Calculated properties

DFT-PBEsol run on Cu2 Mg1 Si2 Y1 (P-3m1, #164) finished: in-plane ρλ product = 15.32 10⁻¹⁶ Ω m², ρ × λ parallel to the c axis = 11.69 10⁻¹⁶ Ω m², VRH Poisson's ratio = 0.229, longitudinal wave speed c_L in a polycrystal = 6.141 km/s, isotropic aggregate V_S = 3.641 km/s, Debye temperature Θ_D from the average sound velocity = 475.9 K
MS1 run on pyrite-type silica finished: average volume per atom = 7 A^3/atom [experimental value: SiO2 (P3121): volume = 12.56 Å³/atom (diffraction)]